AuAsTe (Pca21) by optB88-vdW -> volume per atom 27 Å3/atom
triclinic Lu2NbO6H (P-1, No. 2) by DD-r2SCANH with spin-orbit coupling -> difference between the lowest direct and fundamental band gaps (E_dir − Eg) in DD-r2SCANH 0.11 eV
rhombohedral Tl2MgC2O6 (R-3m, No. 166) by the RPA on the volume (on PBE's orbitals) -> volume in the random-phase approximation 14.10 Å3/atom
cubic lithium metatantalate (LiTaO3) (Im-3, No. 204) by r2SCAN meta-GGA -> volume per atom 11 Å3/atom; vs experiment: LiTaO3 (R3c): volume = 10.57 Å³/atom (293 K, diffraction)
tetragonal CrSrO2 (P4/mmm, No. 123), start: HSE06 by spin-polarised G0W0@HSE06 -> separation between the conduction band edge and the lowest unoccupied d level in G₀W₀ starting from HSE06 1.67 eV
monoclinic YCI (C2/m, No. 12) by r2SCAN+rVV10 -> volume per atom 25 Å3/atom; vs experiment: volume = 24.03 Å³/atom (diffraction)
trigonal BiEuGeO6 (P312, No. 149) by r2SCAN+rVV10 -> net magnetic moment μ 0.7 μB per atom
monoclinic NbLiN2 (Cm, No. 8) by r2SCAN+rVV10 -> volume per atom 10 Å3/atom
trigonal AuPr2Cs3Te4 (P-3m1, No. 164) by DFT (PBE) -> volume per atom 44 Å3/atom
tetragonal indium(II) bromide (InBr2) (I41/a, No. 88) by HSE06 hybrid DFT -> calculated lowest direct bandgap 3.04 eV
orthorhombic MgSr2P2 (Pnma, No. 62) by r2SCAN+rVV10 -> volume per atom 27 Å3/atom
rhombohedral WRuN2 (R3m, No. 160) by rev-vdW-DF2 -> net magnetic moment μ 0.0 μB per atom
orthorhombic calcium magnesium silicide (CaMgSi) (Pnma, No. 62) by r2SCAN meta-GGA -> ΔE vs. competing phases 141 meV/atom
orthorhombic lithium metaborate (LiBO2) (Pmc21, No. 26) by HSE06 hybrid DFT -> calculated lowest direct bandgap 8.40 eV; vs experiment: LiBO2 (P21/c): optical gap = 7.56 eV (vacuum-UV transmission cutoff)
hexagonal Nb2EuB6 (P6/mmm, No. 191) by r2SCAN meta-GGA -> volume per atom 10 Å3/atom
orthorhombic barium monoferrite (BaFe2O4) (Ama2, No. 40) by r2SCAN+U -> calculated density 4.58 g/cm³, ΔE vs. competing phases -43 meV/atom; vs experiment: BaFe2O4 (hexagonal, P63/mmc): density = 4.78 g/cm³ (298 K, X-ray)
orthorhombic ThCl2F2 (Cmcm, No. 63) by r2SCAN+rVV10 -> volume per atom 19 Å3/atom
orthorhombic sodium zinc orthophosphate (NaZnPO4) (Cmcm, No. 63) by DFT (PBEsol) -> E_f -2.1 eV/atom
cubic TiCu3LiS4 (P-43m, No. 215) by HSE06 hybrid DFT -> calculated lowest direct bandgap 3.04 eV
monoclinic Zn5K3Cs2As5 (Cm, No. 8) by r2SCAN+rVV10 -> volume per atom 28 Å3/atom
CsPF6 (R-3m) by r2SCAN+rVV10 -> calculated density 3.65 g/cm³, ΔE vs. competing phases 6 meV/atom, cohesive energy 4.28 eV/atom
Li3DyS3 (Pm) by a learned potential, Reuss's bound at 300 K, on a structure that the potential relaxed and DFT didn't -> Reuss bulk modulus at 300 K from a machine-learning interatomic potential 34.9 GPa
triclinic AuPdF5 (P-1, No. 2) by r2SCAN meta-GGA -> net magnetic moment μ 0.0 μB per atom
rhombohedral KC9 (R-3m, No. 166) by r2SCAN meta-GGA -> net magnetic moment μ 0.0 μB per atom